Calculated properties

Q: What does MACE-MPA-0 (machine-learned potential) give for Ba2OsP2 (I4/mmm)?
A: The bulk modulus is 37 GPa.

Task: estimate the DFT-r2SCAN result for ordered Mg0.4Cd0.6S0.6Se0.4 (R3m).
Answer: electron effective mass m* 0.19 m_e

Task: estimate the DFT-PBEsol result for BaHg2P2 (P-3m1).
Answer: N(E) within ~0.2 eV of E_F 0.068 states/eV per atom, G_VRH 22.60 GPa, Young's modulus E in the Hill approximation 60.07 GPa, C11 117.1 GPa, C12 36.67 GPa and C13 33.49 GPa

Task: estimate the GLLB-SC result for ordered SnZnSe0.5Te1.5 (P3m1).
Answer: electron effective mass m* 0.38 m_e

Task: estimate the BEEF-vdW result for La3BiSe2 (P-3m1) (+1.5% biaxial strain in the (0001) plane, other dimensions held).
Answer: N(E) within ~0.2 eV of E_F 0.667 states/eV per atom, E_strain 5.320 meV atom⁻¹ and ⟨σ_∥⟩ (tension positive) 1.759 GPa

Q: What does DFT-PBEsol give for SSbY (Pmmn) (at the lattice parameters of YAsS)?
A: The average nearest-neighbor distance is 2.700 Å and the average Sb-site bond length (2 nearest neighbors) is 2.681 Å.

Task: estimate the vdW-DF2 result for CrMnAs (P4/nmm) (remark: doubtful: it includes the strain energy of another functional's geometry).
Answer: formation energy per atom 0.20 eV per atom

Q: What does AM05 give for Ti2BN (Cmcm) (-1.5% uniaxial strain along [010])?
A: The N(E) within ~0.2 eV of E_F is 0.363 states/eV per atom.

Q: What does PET-MAD-S 1.6+D3(BJ) (machine-learned potential) give for Ba3Sc4O9 (R-3) (-3% biaxial strain in the (0001) plane)?
A: The E_strain is 25.55 meV atom⁻¹ and the ⟨σ_∥⟩ (tension positive) is -9.648 GPa.

Task: estimate the r2SCAN+D3(BJ) result for CH4N2Te (P21212) (at 0.5 GPa).
Answer: cell volume per atom 13.2 Å³ per atom

Q: What does DFT (LDA) give for FGaS (P3m1) (at 1 GPa)?
A: The electron effective mass m* is 0.26 m_e.

Q: What does DFT-r2SCAN give for ordered In0.75Ga0.25P0.75Sb0.25 (Cm) (+3% uniaxial deformation along [010])?
A: The E_strain is 5.780 meV atom⁻¹ and the σ (uniaxial, tension positive) is 2.354 GPa.

Q: What does DFT-PBEsol give for Ta2S5 (C2/c)?
A: The cell volume per atom is 20.5 Å³ per atom.

Q: What does DFT-r2SCAN give for La4NiPt3Sn2 (Cm) (+2% biaxial strain in the (010) plane)?
A: The largest Sn–ligand distance in the first coordination shell is 3.019 Å and the strain perpendicular to the (010) plane is -2.504 %.

Q: What does DFT-r2SCAN give for AgAlGeO4 (I-4) ((001) in-plane biaxial strain of +1.2%)?
A: The unit-cell edge length a is 5.148 Å, the lattice constant c is 22.85 Å, the volumetric mass density is 4.467 g cm⁻³, the average nearest-neighbor distance is 1.822 Å, the shortest Al–neighbor distance in the first coordination shell is 1.739 Å and the largest Al–ligand distance in the first coordination shell is 1.789 Å.

Q: What does r2SCAN+SOC give for AgMgSe4Zn2 (Fmm2)?
A: The N(E) within ~0.4 eV of E_F is 0.496 states/eV per atom.

Task: estimate the DFT-r2SCAN result for CdNi3 (Pmm2) (at the lattice parameters of Ni3Ag).
Answer: total magnetic moment per atom 0.37 Bohr magnetons per atom

Task: estimate the DFT (LDA) result for CO2 (Pbcn).
Answer: cell volume per atom 12.5 Å³ per atom
When CO2 (Pa-3) is measured, the volume is 14.82 Å³/atom (150 K, diffraction).

Task: estimate the DFT (LDA) result for ReCo3 (P63/mmc) (on the lattice of ReIr3).
Answer: calculated energy gap 0.00 eV

Q: What does PBEsol+DMFT give for Co4Ge5Nb (P4/mmm)?
A: The largest paramagnetic-state d-shell local moment at long times is 0.348 μ_B, the largest equal-time local magnetic moment of any d shell is 1.686 μ_B and the quasiparticle mass renormalisation is 1.456.

Task: estimate the DFT-r2SCAN result for Fe7Pt (Pmmm).
Answer: aggregate compressional wave velocity V_P 5.458 km/s, S-wave velocity of the polycrystalline material 2.791 km/s and θ_D^el 402.6 K

Q: What does WC give for CoPt2PdSi4 (Pm) (remark: doubtful: it includes the strain energy of another functional's geometry)?
A: The formation energy per atom is -0.66 eV per atom.

Task: estimate the DFT-PBEsol result for AgNi3Cu2 (P-3m1).
Answer: formation energy per atom 0.14 eV per atom

Q: What does DFT-PBEsol give for CoCuNi4Ru2 (C222)?
A: The cell volume per atom is 11.2 Å³ per atom.

Q: What does MACE-MPA-0 (machine-learned potential) give for ordered InAs0.4P0.4Sb0.2 (P1) (P1 ordering, 67% unlike pairs)?
A: The cell volume per atom is 29.4 Å³ per atom.

Task: estimate the DFT-HSE06 result for BiO9Pb2ScSn2 (Cmmm) (at the lattice parameters of Ba2ScBiSn2O9).
Answer: calculated energy gap 3.09 eV

Q: What does HISS give for AuIn2 (Fm-3m) (remark: doubtful: the k-mesh, or the interpolation on it, may be too coarse)?
A: The N(E) within ~0.2 eV of E_F is 0.288 states/eV per atom and the Fermi-surface average of v_F is 14.29 10⁵ m/s.

Task: estimate the MACE-MPA-0 (machine-learned potential) result for NiPW (P-62m) (-1.2% uniaxial deformation along [0001]).
Answer: cell volume per atom 12.2 Å³ per atom

Task: estimate the DFT-PBEsol result for CrFeIr2 (Pmmm) ((001) in-plane biaxial strain of +3%) (remark: doubtful).
Answer: unit-cell edge length a 2.729 Å, lattice parameter b 3.716 Å, lattice constant c 5.248 Å, volumetric mass density 15.36 g cm⁻³, average nearest-neighbor distance 2.624 Å and shortest Cr–neighbor distance in the first coordination shell 2.624 Å

Q: What does PET-OMat-S (machine-learned potential) give for AlAuNd (P-62m)?
A: The C44 is 46.25 GPa, the Poisson's ratio (Hill) is 0.336, the aggregate compressional wave velocity V_P is 3.660 km/s, the S-wave velocity of the polycrystalline material is 1.820 km/s and the θ_D^el is 214.9 K.

Task: estimate the HISS result for ClEu2H3 (P-3m1) ((0001) in-plane biaxial strain of +2.4%).
Answer: total magnetic moment per atom 2.33 Bohr magnetons per atom

Task: estimate the DFT-HSE06 result for Ba2ScBiN6 (P4/mmm) (+2.4% uniaxial strain along [110]).
Answer: calculated energy gap 0.00 eV